{"compound": "GaAl4As4Sb", "space_group": "R3m", "method": "DFT (PBEsol)", "mean atomic volume [Å³ per atom]": 23.9}
{"compound": "SnSi7", "space_group": "P-4m2, no. 115", "method": "DFT-LDA", "mean atomic volume [Å³ per atom]": 21.5}
{"compound": "O3-NaRhO2", "space_group": "R-3m, no. 166", "system": "(0001) plane strained biaxially by +3%", "expt.": "unstrained NaRhO2 (R-3m): volume = 10.75 Å³/atom (diffraction)", "method": "DFT (PBEsol)", "mean atomic volume [Å³ per atom]": 11.1}
{"compound": "ZrNiSi2", "space_group": "P4/mmm, no. 123", "method": "DFT (PBEsol)", "mean atomic volume [Å³ per atom]": 14.1}
{"compound": "Hf2ZrTiSi4", "space_group": "Pm, no. 6", "system": "(100) plane strained biaxially by -0.75%", "method": "DFT (PBEsol)", "mean atomic volume [Å³ per atom]": 16.2}
{"compound": "W4SSe7", "space_group": "P3m1, no. 156", "system": "(0001) plane strained biaxially by +0.8%", "method": "GFN1-xTB (tight binding)", "mean atomic volume [Å³ per atom]": 18.8}
{"compound": "SnSi6C", "space_group": "Cm, no. 8", "method": "PET-OMat-S (machine-learned potential)", "mean atomic volume [Å³ per atom]": 18.8}
{"compound": "Ge2Si3", "space_group": "Imm2, no. 44", "method": "DFT (PBEsol)", "mean atomic volume [Å³ per atom]": 21.0}
{"compound": "wurtzite magnesium telluride", "space_group": "P63mc, no. 186", "system": "(0001) plane strained biaxially by +2.4%", "expt.": "unstrained MgTe (P63mc): volume = 32.42 Å³/atom (diffraction)", "method": "r²SCAN+D3(BJ)", "mean atomic volume [Å³ per atom]": 34.0}
{"compound": "cubic perovskite PbSnO3", "space_group": "Pm-3m", "expt.": "PbSnO3 (Fd-3m): volume = 15.39 Å³/atom (diffraction)", "method": "SCAN", "mean atomic volume [Å³ per atom]": 13.4}
{"compound": "B1-molybdenum mononitride", "expt.": "MoN (P63mc): volume = 10.01 Å³/atom (diffraction)", "method": "DFT (PBE)", "mean atomic volume [Å³ per atom]": 10.2}
{"compound": "PtPdCd2", "space_group": "C2/m, no. 12", "method": "PET-OMAD-S (machine-learned potential)", "mean atomic volume [Å³ per atom]": 16.8}
{"compound": "lithium niobate", "space_group": "R3m, no. 160", "expt.": "LiNbO3 (R3c): volume = 10.61 Å³/atom (293 K, diffraction)", "method": "DFT (PBE)", "mean atomic volume [Å³ per atom]": 12.7}
{"compound": "BaCaTi2O6", "space_group": "P4/mmm", "system": "P4/mmm order with 33% unlike pairs", "method": "DFT (PBEsol)", "mean atomic volume [Å³ per atom]": 12.0}
{"compound": "W3Mo5N8", "space_group": "C2/m, no. 12", "system": "uniaxial strain ∥ [001]: -2%", "method": "DFT (PBEsol)", "mean atomic volume [Å³ per atom]": 9.7}
{"compound": "In12P6As3BiSb2", "space_group": "P1, no. 1", "method": "PET-OMat-S+D3(BJ) (machine-learned potential)", "mean atomic volume [Å³ per atom]": 28.8}
{"compound": "Tl6TeO6", "space_group": "R-3, no. 148", "method": "DFT (PBE)", "mean atomic volume [Å³ per atom]": 23.5}
{"compound": "RhAl", "space_group": "P63/mmc", "method": "PET-OMat-S (machine-learned potential)", "mean atomic volume [Å³ per atom]": 14.2}
{"compound": "Mo3ReS8", "space_group": "Pmm2, no. 25", "system": "(010) plane strained biaxially by -1%", "method": "PBE+D3(BJ)", "mean atomic volume [Å³ per atom]": 16.9}
{"compound": "TaV3N4", "space_group": "R-3m", "method": "DFT-LDA", "mean atomic volume [Å³ per atom]": 8.8}
{"compound": "sodium iron arsenide", "space_group": "P4/nmm, no. 129", "method": "PET-OMat-S (machine-learned potential)", "mean atomic volume [Å³ per atom]": 18.1}
{"compound": "KNbO3", "space_group": "Pm-3m", "system": "+0.75% biaxial strain in the (001) plane", "expt.": "unstrained KNbO3 (P4mm): volume = 12.98 Å³/atom (diffraction)", "method": "CHGNet 0.3.0 (machine-learned potential)", "mean atomic volume [Å³ per atom]": 13.5}
{"compound": "CsCl-type MgLa", "system": "(001) plane strained biaxially by -1%", "expt.": "unstrained MgLa (Pm-3m): volume = 31.05 Å³/atom (diffraction)", "method": "DFT (PBE)", "mean atomic volume [Å³ per atom]": 30.8}
{"compound": "2H-SiGe", "method": "MS2", "mean atomic volume [Å³ per atom]": 21.4}